{"compound": "CsTaTe3", "space_group": "P63/mmc", "method": "GGA-PBEsol", "volume per atom [A^3/atom]": 34.3}
{"compound": "cubic indium(III) oxide", "measured": "volume = 12.94 Å³/atom (diffraction)", "method": "PET-OMat-S+D3(BJ) (machine-learned potential)", "volume per atom [A^3/atom]": 13.4}
{"compound": "rock salt rubidium fluoride", "space_group": "No. 225", "measured": "volume = 22.43 Å³/atom (diffraction)", "method": "SCAN", "volume per atom [A^3/atom]": 22.1}
{"compound": "4H-elemental silver", "measured": "volume = 18.04 Å³/atom (diffraction)", "method": "GGA-PBEsol", "volume per atom [A^3/atom]": 16.7}
{"compound": "anatase titania", "space_group": "No. 141", "system": "-1% strain applied along the [001] axis", "measured": "unstrained TiO2 (I41/amd): volume = 11.37 Å³/atom (298 K, diffraction)", "method": "DFT-LDA", "volume per atom [A^3/atom]": 11.0}
{"compound": "Ca3HgO4", "space_group": "P4/mmm", "method": "GGA-PBEsol", "volume per atom [A^3/atom]": 13.7}
{"compound": "ZnRh", "space_group": "Pm-3m", "method": "optB88-vdW", "volume per atom [A^3/atom]": 13.8}
{"compound": "HfSi4C5", "space_group": "No. 160", "method": "GGA-PBE", "volume per atom [A^3/atom]": 11.3}
{"compound": "platinum silicide", "space_group": "No. 216", "measured": "PtSi (Pnma): volume = 14.79 Å³/atom (diffraction)", "method": "PET-OMat-S (machine-learned potential)", "volume per atom [A^3/atom]": 19.9}
{"compound": "ordered Ga0.5Al0.5Bi", "space_group": "No. 156", "system": "-4.5% strain applied along the [0001] axis", "method": "GGA-PBE", "volume per atom [A^3/atom]": 32.4}
{"compound": "SnWO5", "space_group": "No. 8", "method": "r²SCAN", "volume per atom [A^3/atom]": 12.8}
{"compound": "Zr2N2S", "space_group": "P-3m1", "measured": "volume = 14.43 Å³/atom (diffraction)", "method": "PET-OMat-S+D3(BJ) (machine-learned potential)", "volume per atom [A^3/atom]": 14.3}
{"compound": "La2MnAlO6", "space_group": "No. 123", "method": "GGA-PBEsol", "volume per atom [A^3/atom]": 11.0}
{"compound": "Hf2SnNbO8", "space_group": "No. 38", "method": "PET-OMat-S (machine-learned potential)", "volume per atom [A^3/atom]": 11.6}
{"compound": "inverse perovskite Sc3AlC", "method": "GGA-PBE", "volume per atom [A^3/atom]": 18.4}
{"compound": "ordered GeS1.75Se0.25", "space_group": "No. 160", "method": "PET-OMAD-S (machine-learned potential)", "volume per atom [A^3/atom]": 19.1}
{"compound": "Li2TaNbO6", "space_group": "P4/mmm", "method": "r²SCAN", "volume per atom [A^3/atom]": 12.2}
{"compound": "zinc-blende BP", "space_group": "F-43m", "measured": "volume = 11.68 Å³/atom (diffraction)", "method": "GGA-PBE", "volume per atom [A^3/atom]": 11.8}
{"compound": "Ba2NbPbO6", "space_group": "No. 123", "method": "vdW-DF-C09", "volume per atom [A^3/atom]": 15.5}
{"compound": "Al2SnO5", "space_group": "No. 62", "method": "SevenNet-l3i5 (machine-learned potential)", "volume per atom [A^3/atom]": 12.1}
{"compound": "Ga2AlAs3", "space_group": "No. 119", "method": "GGA-PBE", "volume per atom [A^3/atom]": 23.9}
{"compound": "SrMnSbF", "space_group": "No. 129", "system": "+1.5% (001) biaxial strain", "method": "r²SCAN", "volume per atom [A^3/atom]": 22.5}
{"compound": "BiSbSe3", "space_group": "No. 160", "system": "under 8 GPa", "method": "PET-OMAD-S (machine-learned potential)", "volume per atom [A^3/atom]": 23.0}
{"compound": "Sn2BiNbO6", "space_group": "No. 38", "method": "AM05", "volume per atom [A^3/atom]": 17.0}